Compound & Space group & System & Theory & Remark & Result & measured \\
\hline
Zn$_4$CdSe$_4$S & I$\bar{4}$ & - & G₀W₀@r2SCAN & - & one-shot GW band gap 2.64 eV & - \\
(001) Mn$_3$Tl$_2$F$_8$ surface & Cmmm & - & r2SCAN+U & - & surface energy σ 0.51 J/m² & - \\
(100) TaCsN$_2$ surface & I$\bar{4}$2d & - & r2SCAN & - & VBM depth below vacuum 2.83 eV & - \\
ScCd$_2$AgSe$_2$S$_2$ & Cm & - & r2SCAN+rVV10 & - & E$_{form}$ -0.95 eV atom⁻¹ & - \\
GaAl3O6 & R-3 & - & DD-RSH-CAM & - & theoretical electronic band gap from the dielectric-dependent range-separated hybrid DD-RSH-CAM 8.72 eV & GaAl3O6 (alloy, R-3c): band gap = 7.88 eV (film, XPS energy-loss onset) \\
BiYCa$_2$O$_6$ & R3 & - & r2SCAN & - & volume per atom 14.3 Å³/atom & - \\
La5AuTe4 & I4/m & (001) surface & r2SCAN+rVV10 & - & surface energy σ 0.66 J/m² & - \\
Zn$_2$AuGd & Fm$\bar{3}$m & - & r2SCAN & - & ρ 11.09 g/cm3; ΔE vs. competing phases 116 meV/atom; cohesive energy of the solid 3.05 eV atom⁻¹; total DOS at the Fermi energy 0.26 per eV per atom & - \\
Mg17Al12 & I-43m & (100) surface & r2SCAN & - & electron work function 3.98 eV & - \\
AlFe$_3$Mn$_4$ & R$\bar{3}$m & - & r2SCAN & - & total magnetic moment per atom 1.59 μB/atom & - \\
HfLi$_2$Se$_2$S & Immm & - & r2SCAN+rVV10 & - & E$_{form}$ -1.57 eV atom⁻¹ & - \\
(110) rutile-type RuO$_2$ surface & - & slab: large & RPBE & - & DFT (RPBE) adsorption energy for H* -1.01 eV & - \\
MoVKO$_6$ & Pnma & - & r2SCAN & - & modulus of rigidity (G) 24 GPa; E 60 GPa & - \\
PrKSiSe$_4$ & P2$_1$ & - & HSE06 & 4f levels left out & theoretical band gap 3.02 eV & - \\
(311) Mo$_2$CaO$_4$ surface & Fd$\bar{3}$m & - & r2SCAN+U & may be polar & surface energy σ 1.52 J/m² & - \\
Ga$_7$Cu$_8$SbO$_{16}$ & P1 & - & r2SCAN & - & ρ 5.94 g/cm3; ΔE vs. competing phases 207 meV/atom; cohesive energy of the solid 4.36 eV atom⁻¹ & - \\